r2SCAN+D4 predicts that beta-InSe ((0001) in-plane biaxial strain of +1%) has a mean atomic volume of 30.3 Å3/atom. r2SCAN+rVV10 gives TlAgSe (P4/nmm, No. 129) a mean atomic volume of 25.1 Å3/atom. Experiment gives TlAgSe (Pnma) a volume of 25.11 Å³/atom (diffraction). AM05 gives Li2HgGeS3Se (Cm, No. 8) a mean atomic volume of 22.2 Å3/atom. PET-MAD-S 1.6 (machine-learned potential) predicts that HfTiGe2O8 (I-4) has a mean atomic volume of 9.9 Å3/atom. SevenNet-0 (machine-learned potential) predicts that AgCd2AlS4 (I-42m) has a mean atomic volume of 24.0 Å3/atom. GFN1-xTB (tight binding) gives Pb3HgTe4 (P4/mmm, No. 123) (pressure: 6 GPa) a mean atomic volume of 27.8 Å3/atom. MACE-MPA-0 (machine-learned potential) predicts that FeSi-type RuSi (P213, No. 198) has a mean atomic volume of 13.2 Å3/atom. HSE06 gives TaNb3Pd2Si4 (Cm, No. 8) a mean atomic volume of 15.0 Å3/atom. r2SCAN predicts that In2SnS (I-42d, No. 122) has a mean atomic volume of 31.1 Å3/atom. PBEsol predicts that Ag2SbOF5 (Imm2) (remark: doubtful: two programs disagree under PBEsol) has a mean atomic volume of 18.7 Å3/atom. optB88-vdW predicts that Cs2NaAgF6 (Fm-3m, No. 225) has a mean atomic volume of 17.4 Å3/atom. r2SCAN predicts that CsHgInCl6 (P312, No. 149) has a mean atomic volume of 34.6 Å3/atom. r2SCAN+D3(BJ) predicts that 3R-TaSe2 (pressure: 4 GPa) has a mean atomic volume of 20.5 Å3/atom. In the lab, TaSe2 (P63/mmc) at ambient pressure shows a volume of 21.58 Å³/atom (diffraction). rev-vdW-DF2 gives Hf2Zr2Se7Te (Pm, No. 6) (uniaxial strain ∥ [100]: +1.5%) a mean atomic volume of 25.9 Å3/atom. PBEsol predicts that Fe5Ni4Si3 (C2/m) has a mean atomic volume of 10.6 Å3/atom. optPBE-vdW gives MgAl2GeO6 (R3, No. 146) a mean atomic volume of 9.4 Å3/atom. PET-OMat-S (machine-learned potential) predicts that Y2O2Te (I4/mmm, No. 139) ((110) in-plane biaxial strain of +1%) has a mean atomic volume of 19.6 Å3/atom. TPSS gives K2CaBr4 (I4/mmm, No. 139) a mean atomic volume of 39.1 Å3/atom. HSE06 gives MnRu2Ga (R-3m, No. 166) ((10-10) in-plane biaxial strain of +0.75%) a mean atomic volume of 13.5 Å3/atom. PBEsol predicts that Ba2TcSe4 (I4/mmm) (+2.4% biaxial strain in the (100) plane) has a mean atomic volume of 27.9 Å3/atom. rev-vdW-DF2 gives CdSnSi2O6 (R-3, No. 148) a mean atomic volume of 12.4 Å3/atom. HSE06 predicts that In4Ga2AlAs7 (C2, No. 5) has a mean atomic volume of 25.9 Å3/atom. r2SCAN predicts that KSbF6 (Fm-3m, No. 225) (uniaxial strain ∥ [001]: +1%) has a mean atomic volume of 23.1 Å3/atom. LDA gives Pd4AuCuSn2 (Pmmm, No. 47) ((001) in-plane biaxial strain of -4.5%) a mean atomic volume of 15.1 Å3/atom.